At the HSE06 level, ordered Hg₀.₂₅Zn₀.₇₅S₀.₇₅Te₀.₂₅ in R3m, No. 160 (under uniaxial strain of -1.6% in the [1-100] direction) shows an atomic volume of 23.2 Å3/atom.

According to PET-OMAD-S (machine-learned potential), CaLaSi2 in Cmcm has an atomic volume of 24.0 Å3/atom.

According to LDA, zincblende BeSe ((001) in-plane biaxial strain of +3%) has an atomic volume of 17.0 Å3/atom.

At the PBEsol level, AlAsO₄ in F-43m, No. 216 shows an atomic volume of 20.5 Å3/atom. In the lab, AlAsO4 (P3121) shows a volume of 13.61 Å³/atom (173 K, diffraction).

According to HSE06, TiCuZnSn in Pmmm, No. 47 has an atomic volume of 16.1 Å3/atom.

According to PET-MAD-S 1.6 (machine-learned potential), Zn₃Al₃Sb₂AsSe₃ in Cm, No. 8 has an atomic volume of 25.1 Å3/atom.

At the PET-MAD-S 1.6 (machine-learned potential) level, ordered Mg₀.₂₅Zn₀.₂₅Cd₀.₅Te in Cm, No. 8 ((010) in-plane biaxial strain of +3%) shows an atomic volume of 34.2 Å3/atom.

At the r2SCAN level, La₂RhSe in R-3m, No. 166 shows an atomic volume of 27.8 Å3/atom.

According to r2SCAN, ordered Sn₀.₅Ge₀.₂₅Si₀.₂₅O₂ in Cmm2, No. 35 has an atomic volume of 10.2 Å3/atom.

According to LDA+U, ScRbO₂ in R-3m, No. 166 has an atomic volume of 13.8 Å3/atom. In the lab, ScRbO2 (P63/mmc) shows a volume of 14.63 Å³/atom (diffraction).

According to LDA, TiVAs in P4/nmm, No. 129 has an atomic volume of 15.0 Å3/atom.

At the r2SCANh level, ordered Hg₀.₂₅Zn₀.₇₅Se₀.₂₅Te₀.₇₅ in R3m, No. 160 (at 3 gigapascals) shows an atomic volume of 27.1 Å3/atom.

At the SevenNet-0 (machine-learned potential) level, Ir₂ZnGa in P4/mmm, No. 123 shows an atomic volume of 14.2 Å3/atom.

At the PBEsol level, zircon ScVO₄ shows an atomic volume of 11.6 Å3/atom. Experimentally, it has a volume of 11.79 Å³/atom (296 K, diffraction).

At the r2SCAN level, Li₃BrICl in Cc, No. 9 ((100) in-plane biaxial strain of -1.5%) shows an atomic volume of 25.3 Å3/atom.

According to r2SCAN, Zn₂PbO₄ in Fd-3m, No. 227 has an atomic volume of 12.2 Å3/atom.